In the lab, unstrained AlPS4 (P222) shows a volume of 23.99 Å³/atom (diffraction). orthorhombic aluminum thiophosphate in I222 ((001)-plane biaxial strain: +2.4%) was studied in DFT-LDA (remark: doubtful: it relaxed to a cell whose proportions differ from the given one's by over 8%), where its V/N equals 22.8 A^3/atom.
MgZn4Se2Te3 in I-4m2 was studied in PET-MAD-S 1.6 (machine-learned potential), where its bulk modulus K equals 49 GPa.
Within LAK, tetragonal ordered Mg0.5Cd0.5CuO2 in P4mm is found to have an electronic DOS in a window of about ±0.2 eV centered on the Fermi energy of 0.217 states/eV per atom.
GeSi2N4 in Pm (+1.5% uniaxial strain along [010]) was studied in DFT (PBEsol), where its largest Si–ligand distance in the first coordination shell equals 1.775 Å and its mean ε_trans equals -0.294 %.
monoclinic HfTaMoC3 in C2/c was studied in DFT (PBE), where its V/N equals 11.3 A^3/atom.
Within DFT (PBEsol), SnSi2O6 in C222 (on the lattice of GeSi2O6) is found to have an effective mass of electrons of 0.63 m0.
trigonal K2Sn2CS in P3m1 was studied in r2SCAN meta-GGA (remark: doubtful: it includes the strain energy of another functional's geometry), where its enthalpy of formation equals 0.05 eV/atom.
Within DFT (PBEsol), Cu3Au-type TiZn3 (constrained to the VZn3 lattice) is found to have a net magnetization of 0.00 μB per atom.
trigonal TiMo2PtS8 in P3m1 was studied in DFT (PBEsol) (remark: doubtful), where its electronic DOS in a window of about ±0.4 eV centered on the Fermi energy equals 0.330 states/eV per atom.
monoclinic ordered W0.25Mo0.75Si2 in C2/m ((001)-plane biaxial strain: +1.6%) was studied in r2SCAN meta-GGA, where its a equals 8.583 Å, its lattice parameter b equals 3.257 Å, its c-axis length equals 12.34 Å, its theoretical density equals 7.016 g/cc, its mean NN distance equals 2.604 Å and its distance from silicon to the closest atom in its first coordination shell equals 2.598 Å.
Within MACE-MPA-0 (machine-learned potential), MgSb2O5 in Cmcm (remark: without LO-TO splitting) is found to have an ω_max(Γ) of 611 cm^-1.
orthorhombic Pd3Ag3Sn2 in Pmm2 ((100)-plane biaxial strain: -1.6%) was studied in DFT (PBEsol), where its V/N equals 16.5 A^3/atom.
Within MACE-MPA-0 (machine-learned potential), trigonal TiMoC in P3m1 (-0.5% [0001] uniaxial strain) is found to have an E(ε) − E(0) of 0.356 meV atom⁻¹ and a uniaxial stress (+ tensile, − compressive) of -1.847 GPa.
Within PET-OMat-S+D3(BJ) (machine-learned potential), hexagonal ordered In0.5Ga0.5Se in P63mc (-1.5% (0001) biaxial strain, out-of-plane dimension fixed) (remark: without LO-TO splitting) is found to have an ω_max(Γ) of 268 cm^-1.
Within DFT (PBEsol), trigonal MgZnPI in P3m1 (pressurized to 2 GPa) is found to have an a of 4.219 Å, a c-axis length of 6.791 Å, a theoretical density of 3.927 g/cc, a mean NN distance of 2.417 Å, a distance from zinc to the closest atom in its first coordination shell of 2.212 Å and a largest Zn–ligand distance in the first coordination shell of 2.212 Å.
Within GW (G0W0@PBE), monoclinic Sn3PtS6Se2 in Cm (pressurized to 2 GPa) is found to have a calculated lowest direct band-gap energy E_dir of 1.277 eV.
Within WC, Zn4SeTe3 in P-4m2 is found to have a calculated Eg of 0.96 eV.
Ga5AlN6 in P3m1 (+1.2% biaxial strain in the (0001) plane) was studied in DFT (PBEsol), where its a equals 3.208 Å, its c-axis length equals 15.37 Å, its theoretical density equals 5.571 g/cc, its mean NN distance equals 1.943 Å, its distance from nitrogen to the closest atom in its first coordination shell equals 1.898 Å and its largest N–ligand distance in the first coordination shell equals 1.961 Å.
rhombohedral AuAsSSe in R3m (pressurized to 3 GPa) was studied in DFT (PBEsol), where its V/N equals 22.2 A^3/atom.
In the lab, unstrained Ba2TiSi2O8 (P4bm) shows a volume of 14.54 Å³/atom (diffraction). fresnoite (Ba2TiSi2O8) ((001)-plane biaxial strain: +3%) was studied in MACE-MPA-0 (machine-learned potential), where its V/N equals 15.8 A^3/atom.
Within SCAN, rhombohedral zinc metastannate in R32 (remark: doubtful: it includes the strain energy of another functional's geometry) is found to have an enthalpy of formation of -1.72 eV/atom.
trigonal HfTa2CN2 in P3m1 was studied in optB88-vdW, where its electronic DOS in a window of about ±0.2 eV centered on the Fermi energy equals 0.369 states/eV per atom.
Within DFT (PBE), a sheet of Bi3SbTe6 is found to have an IP of 5.18 eV.
Mn2GaB in Pmn21 was studied in DFT (PBEsol), where its electronic DOS in a window of about ±0.2 eV centered on the Fermi energy equals 0.582 states/eV per atom, its spin polarization near the Fermi level equals 11.11 % and its highest spin magnetic moment among all atomic sites equals 2.197 μB.